First-principles data

DFT-PBEsol run on fluorite-type NiSi2, (111)-oriented surface, 15.6-Å-thick slab finished: vacuum work function = 4.62 eV [experimental value: NiSi2 (Fm-3m): work function = 5.03 eV]
HSE06@PBE run on MgZnTe2 (Pmc21), (110) surface, 3.9 Å film finished: IP = 6.13 eV
PBE+D3(BJ) run on rhombohedral MoS2, 2D sheet, 4-layer-thick film (remark: doubtful) finished: IP = 5.07 eV [experimental value: MoS2 (2H monolayer, P63/mmc): ionisation energy = 6.02 eV (monolayer, UPS)]
AM05 run on LuInAl2O6 (R3) finished: m_e* = 0.35 mₑ